Computed values

MoMnBr$_{5}$ (space group C2/c, no. 15) by r2SCAN meta-GGA -> electron effective mass m* 1.03 m_e
La$_{2}$Fe$_{3}$ZnSb$_{4}$ (space group P$\bar{4}$m2, no. 115) by SOGGA -> E$_{form}$ -0.41 eV atom⁻¹
YNbO$_{4}$ (space group I4$_{1}$/amd, no. 141) by r2SCAN meta-GGA -> volume per atom 14.6 Å³/atom [experiment: YNbO4 (C2/c): volume 12.22 Å³/atom (diffraction)]
MgGeAl$_{2}$In$_{2}$Se$_{8}$ (space group Cm, no. 8), on the lattice of MgGeAl2In2S8 by HSE06 hybrid DFT -> computed band gap E$_{g}$ 0.00 eV
In$_{7}$GaSe$_{4}$S$_{4}$ (space group P3m1, no. 156), at 0.5 GPa by HSE06+D3 -> lattice parameter a 3.900 Å, lattice constant c 33.22 Å, crystal density 5.000 g/cc, average nearest-neighbour interatomic distance 2.553 Å, distance from selenium to the closest atom in its first coordination shell 2.606 Å, first-shell Se bond distance (max.) 2.610 Å
AlGa$_{3}$P$_{2}$As$_{2}$ (space group R3m, no. 160) by DFT-LDA -> E$_{form}$ -0.40 eV atom⁻¹
CsHgScCl$_{6}$ (space group P312, no. 149) by TASK (remark: doubtful) -> hole effective mass (harmonic mean over directions) 6.436 m_e
La$_{2}$Au$_{6}$Zn (space group P$\bar{3}$m1, no. 164) by GGA-PBEsol -> density of states within about 0.2 eV of the Fermi energy 0.448 states/eV per atom
K$_{2}$PbSnO$_{4}$ (space group P$\bar{6}$m2, no. 187) by GGA-PBEsol (remark: doubtful) -> hole effective mass (harmonic mean over directions) 8.969 m_e
Ti$_{2}$CoSb (space group P2$_{1}$/m, no. 11), on the lattice of Zr2CoSb by r2SCAN meta-GGA -> density of states within about 0.2 eV of the Fermi energy 0.762 states/eV per atom, Hill-averaged shear modulus G$_{H}$ 35.24 GPa, VRH Young's modulus 85.48 GPa, ν (Hill average) 0.213, longitudinal wave speed c$_{L}$ in a polycrystal 4.081 km/s, v$_{t}$ (polycrystal) 2.465 km/s
Y$_{3}$AsO$_{6}$ (space group R$\bar{3}$, no. 148) by HSE06 hybrid DFT -> computed band gap E$_{g}$ 3.84 eV
YZnSb (space group P6$_{3}$/mmc, no. 194) by r2SCAN meta-GGA -> E$_{form}$ -0.65 eV atom⁻¹